compound	symmetry	method	remark	formation energy [eV per atom]	experiment
scheelite-type lutetium vanadate	-	r²SCAN	-	-3.3	-
InSbSeTe<sub>2</sub>	R3m, no. 160	PBE+D3(BJ)	-	-0.3	-
NaLi3AgCl3Br2	Imm2	PET-MAD-S 1.6 (machine-learned potential)	-	-1.7	-
NiTiSi<sub>2</sub>	Pmn2<sub>1</sub>, no. 31	GGA-PBE	-	-0.5	-
Al<sub>2</sub>InScN<sub>4</sub>	Pm, no. 6	DFT-LDA	doubtful: it includes the strain energy of another functional's geometry	-1.4	-
CoRuSi<sub>2</sub>	P2<sub>1</sub>, no. 4	optB88-vdW	doubtful: it includes the strain energy of another functional's geometry	-0.4	-
hexagonal YH<sub>3</sub>O<sub>3</sub>	-	GGA-PBEsol	-	-2.1	formation enthalpy = -1435 kJ/mol, or -2.125 eV/atom (298 K)
rock-salt ScSb	Fm-3m	DFT-LDA	-	-1.0	formation enthalpy = -224 kJ/mol (298 K, direct synthesis calorimetry)
CdCl2	R-3m	GGA-PBE	doubtful: it includes the strain energy of another functional's geometry	-1.1	formation enthalpy = -392 kJ/mol (trigonal)
Zr<sub>2</sub>TiHfO<sub>8</sub>	P-42m, no. 111	DFT-LDA	doubtful: it includes the strain energy of another functional's geometry	-3.8	-
orthorhombic TiNiSi	Pnma	GGA-PBE	-	-0.8	-
Ta3CN2	Amm2	PW91	doubtful: it includes the strain energy of another functional's geometry	-0.9	-
ordered PbS<sub>0.6</sub>Te<sub>0.4</sub>	R-3m, no. 166	GGA-PBE	doubtful: it includes the strain energy of another functional's geometry	-0.5	-
V<sub>2</sub>Nb<sub>3</sub>TaN<sub>6</sub>	P3m1, no. 156	DFT-LDA	doubtful: it includes the strain energy of another functional's geometry	-1.5	-
AlHf<sub>3</sub>C	Cmcm, no. 63	GGA-PBE	doubtful: it includes the strain energy of another functional's geometry	-0.6	-
indium(II) telluride	P6<sub>3</sub>/mmc, no. 194	PET-OMat-S+D3(BJ) (machine-learned potential)	-	-0.3	InTe (I4/mcm): formation enthalpy = -71.2 kJ/mol (298.15 K, direct synthesis in a calorimetric bomb)
CoSr<sub>2</sub>H<sub>6</sub>	Fm-3m, no. 225	SevenNet-l3i5 (machine-learned potential)	-	-0.5	-
SnGeO4	P21/c	GGA-PBE	-	-1.4	-
CuSnPF	P4/mmm, no. 123	GGA-PBEsol	-	-0.7	-
MgZnSn2O6	R3	SevenNet-l3i5 (machine-learned potential)	-	-1.8	-
Sr<sub>3</sub>Si<sub>6</sub>N<sub>2</sub>O<sub>12</sub>	P-3, no. 147	GGA-PBEsol	-	-2.8	-
ordered Rb<sub>0.25</sub>K<sub>0.75</sub>Bi<sub>2</sub>	P-4m2, no. 115	GGA-PBE	-	-0.3	-
Pd<sub>3</sub>PtZr<sub>4</sub>Si<sub>3</sub>Ge	Pm, no. 6	GGA-PBE	-	-1.0	-
MoW<sub>2</sub>HfN<sub>4</sub>	Pm, no. 6	r²SCAN	-	-0.7	-
Al<sub>4</sub>AgNiCo<sub>2</sub>	Pmmm, no. 47	GGA-PBE	doubtful: it includes the strain energy of another functional's geometry	-0.4	-
TaZrHfSe<sub>6</sub>	P312, no. 149	DFT-LDA	doubtful: it includes the strain energy of another functional's geometry	-1.1	-
ThCr2Si2-type Ni<sub>2</sub>BaAs<sub>2</sub>	-	GGA-PBE	-	-0.7	-
PbSnSeTe	I-4m2, no. 119	SevenNet-l3i5 (machine-learned potential)	-	-0.4	-
ordered Ta<sub>0.5</sub>Nb<sub>0.5</sub>N	Imm2, no. 44	GGA-PBE	doubtful: it includes the strain energy of another functional's geometry	-1.2	-
Ni<sub>6</sub>ScC<sub>2</sub>TeS	Pm, no. 6	DFT-LDA	-	-0.1	-
SnGeSi2O8	C2	r²SCAN	doubtful: it includes the strain energy of another functional's geometry	-2.3	-
In2Al2As3N	P3m1	PET-OMat-S (machine-learned potential)	-	-0.2	-